When CrSbS (space group P213) is calculated with r2SCAN meta-GGA, the largest local moment is 2.92 μB, the volume magnetization μ0M is 0.58 T and the FM stabilisation energy against the most favourable competing order is 36.5 meV per magnetic atom.
We ran r²SCAN+rVV10 on KRuO3 (space group R-3) and found that its largest local moment is 1.58 μB and its volume magnetization μ0M is 0.49 T.
We ran r2SCAN meta-GGA on Fe3RhPd2 (space group Pmm2) and found that its largest local moment is 3.56 μB, its volume magnetization μ0M is 1.57 T, its unsigned degree of spin polarisation at EF is 57 % and its FM stabilisation energy against the most favourable competing order is 15 meV per magnetic atom.
We ran r2SCAN meta-GGA on Li3Ag2F12 (space group Cmm2) and found that its largest local moment is 0.38 μB, its volume magnetization μ0M is 0.00 T, its unsigned degree of spin polarisation at EF is 0.0 % and its FM stabilisation energy against the most favourable competing order is -8.6 meV per magnetic atom.
When orthorhombic ErFeO3 is calculated with r²SCAN+U (remark: 4f moments left out), the largest local moment is 3.93 μB, the volume magnetization μ0M is 0.00 T and the FM stabilisation energy against the most favourable competing order is -203 meV per magnetic atom. Experiment gives it an ordered moment of 5.8 μB (for Er, 1.25 K) and a saturation magnetisation of 0.00817 T (orthoferrite, weak net moment of canted antiferromagnet).
We ran r²SCAN+U on Na2FeTeO6 (space group R3) (remark: the magnetic order is undecided) and found that its largest local moment is 3.41 μB, its volume magnetization μ0M is 0.38 T and its FM stabilisation energy against the most favourable competing order is 0.0 meV per magnetic atom.
When NiMn(PO4)2 (space group C2/m) is calculated with r2SCAN meta-GGA, the largest local moment is 2.52 μB.
We ran HSE06 hybrid DFT on K2MnS2 (space group Ibam) and found that its largest local moment is 4.24 μB, its volume magnetization μ0M is 0.00 T and its FM stabilisation energy against the most favourable competing order is -139 meV per magnetic atom. In experiments on K2MnS2 (Ibam), the ordered moment is 2.279 μB (orthorhombic K2MnS2 type, single crystal, for Mn, 4 K, single-crystal neutron diffraction).
We ran PBE+U on FeVSiO5 (space group C2/c) and found that its largest local moment is 3.90 μB, its volume magnetization μ0M is 0.38 T and its FM stabilisation energy against the most favourable competing order is -139 meV per magnetic atom.
We ran r²SCAN+U+rVV10 on AgVCl3 (space group P63/mmc) and found that its largest local moment is 2.38 μB, its volume magnetization μ0M is 0.00 T and its FM stabilisation energy against the most favourable competing order is -134 meV per magnetic atom.
We ran DFT (PBE) on Y3Co6Sn5 (space group Immm) and found that its largest local moment is 1.44 μB, its volume magnetization μ0M is 0.00 T, its unsigned degree of spin polarisation at EF is 0.0 % and its FM stabilisation energy against the most favourable competing order is -14 meV per magnetic atom.
We ran r²SCAN+U on FrFeF4 (space group P4/mmm) and found that its largest local moment is 4.02 μB, its volume magnetization μ0M is 0.00 T and its FM stabilisation energy against the most favourable competing order is -103 meV per magnetic atom.
We ran r²SCAN+rVV10 on NaV2HTe2 (space group P4/mmm) and found that its largest local moment is 1.74 μB, its volume magnetization μ0M is 0.00 T, its unsigned degree of spin polarisation at EF is 0.0 % and its FM stabilisation energy against the most favourable competing order is -370.3 meV per magnetic atom.
We ran r2SCAN meta-GGA on WCo3B2 (space group R-3m) and found that its largest local moment is 0.65 μB, its volume magnetization μ0M is 0.00 T, its unsigned degree of spin polarisation at EF is 0.0 % and its FM stabilisation energy against the most favourable competing order is -10 meV per magnetic atom.
We ran r2SCAN meta-GGA on Gd2Ti2O7 (space group Fd-3m) and found that its largest local moment is 6.82 μB, its volume magnetization μ0M is 0.00 T and its FM stabilisation energy against the most favourable competing order is -3 meV per magnetic atom. Experimentally, Gd2Ti2O7 (Fd-3m) has an ordered moment of 7 μB (pyrochlore, polycrystal, for Gd, 0.8 K, on the ordered three quarters of Gd spins, intermediate phase, 160Gd-enriched, polarised neutron diffraction).
We ran r²SCAN+U on Cr2O3 (space group P212121) and found that its largest local moment is 2.40 μB, its volume magnetization μ0M is 0.00 T and its FM stabilisation energy against the most favourable competing order is -7 meV per magnetic atom. Measurements on Cr2O3 (R-3c) find an ordered moment of 2.8 μB (for Cr, 4.2 K).
When AcNiO3 (space group Pm-3m) is calculated with r2SCAN meta-GGA, the largest local moment is 1.04 μB, the volume magnetization μ0M is 0.20 T and the unsigned degree of spin polarisation at EF is 100 %.
When LiCuFe4O8 (space group R3m) is calculated with r2SCAN meta-GGA, the largest local moment is 3.60 μB, the volume magnetization μ0M is 0.66 T, the unsigned degree of spin polarisation at EF is 100 % and the FM stabilisation energy against the most favourable competing order is -220 meV per magnetic atom.
When Mg4Mn2SiO8 (space group I4/mmm) is calculated with r²SCAN+U, the largest local moment is 4.14 μB, the volume magnetization μ0M is 0.00 T and the FM stabilisation energy against the most favourable competing order is -68 meV per magnetic atom.
When GdRhC6 (space group P-3m1) is calculated with r2SCAN meta-GGA (remark: the magnetic order is undecided), the largest local moment is 7.03 μB, the volume magnetization μ0M is 0.83 T and the unsigned degree of spin polarisation at EF is 26 %.
We ran r2SCAN meta-GGA on GdNiGa4 (space group Cmcm) and found that its largest local moment is 7.06 μB, its volume magnetization μ0M is 0.00 T, its unsigned degree of spin polarisation at EF is 0.0 % and its FM stabilisation energy against the most favourable competing order is -8 meV per magnetic atom.
We ran r²SCAN+rVV10 on MgUF6 (space group R-3) and found that its largest local moment is 1.67 μB, its volume magnetization μ0M is 0.20 T and its FM stabilisation energy against the most favourable competing order is 0.0 meV per magnetic atom.
We ran r2SCAN meta-GGA on GdPtSi2 (space group Cmcm) and found that its largest local moment is 7.09 μB, its volume magnetization μ0M is 0.00 T, its unsigned degree of spin polarisation at EF is 0.0 % and its FM stabilisation energy against the most favourable competing order is -8 meV per magnetic atom.
We ran r²SCAN+U on NiMnV2O6 (space group P1) and found that its largest local moment is 4.04 μB, its volume magnetization μ0M is 0.00 T and its FM stabilisation energy against the most favourable competing order is -12 meV per magnetic atom.
We ran r2SCAN meta-GGA on Ti2FeNi (space group Fm-3m) and found that its largest local moment is 1.59 μB, its volume magnetization μ0M is 0.23 T, its unsigned degree of spin polarisation at EF is 22 % and its FM stabilisation energy against the most favourable competing order is 15 meV per magnetic atom.
We ran r²SCAN+rVV10 on MgNiFe2O6 (space group R-3) and found that its largest local moment is 3.69 μB, its volume magnetization μ0M is 0.00 T and its FM stabilisation energy against the most favourable competing order is -238 meV per magnetic atom.
When LiCr2MoO6 (space group P1) is calculated with DFT (PBE), the largest local moment is 2.17 μB, the volume magnetization μ0M is 0.00 T and the FM stabilisation energy against the most favourable competing order is -24 meV per magnetic atom.
We ran r²SCAN+U on NiMnF4 (space group C2/m) (remark: the magnetic order is undecided) and found that its largest local moment is 4.36 μB, its volume magnetization μ0M is 0.52 T and its FM stabilisation energy against the most favourable competing order is -9.6 meV per magnetic atom.
When K2ReF6 (space group P-3m1) is calculated with DFT (PBE), the largest local moment is 1.46 μB, the volume magnetization μ0M is 0.00 T and the FM stabilisation energy against the most favourable competing order is -2 meV per magnetic atom.
We ran r2SCAN meta-GGA on ScMnIn (space group Imma) and found that its largest local moment is 3.85 μB, its volume magnetization μ0M is 0.00 T, its unsigned degree of spin polarisation at EF is 0.0 % and its FM stabilisation energy against the most favourable competing order is -12 meV per magnetic atom.
When hexagonal MnCoGe is calculated with r2SCAN meta-GGA, the largest local moment is 3.59 μB, the unsigned degree of spin polarisation at EF is 0.0 % and the FM stabilisation energy against the most favourable competing order is 17.6 meV per magnetic atom. Experimentally, it has an ordered moment of 2.4 μB (hexagonal Ni2In-type, for Mn, NMR).
When LiZnMn2Te4 (space group I-4) is calculated with DFT (PBE), the largest local moment is 4.08 μB, the volume magnetization μ0M is 0.43 T, the unsigned degree of spin polarisation at EF is 100 % and the FM stabilisation energy against the most favourable competing order is 19 meV per magnetic atom.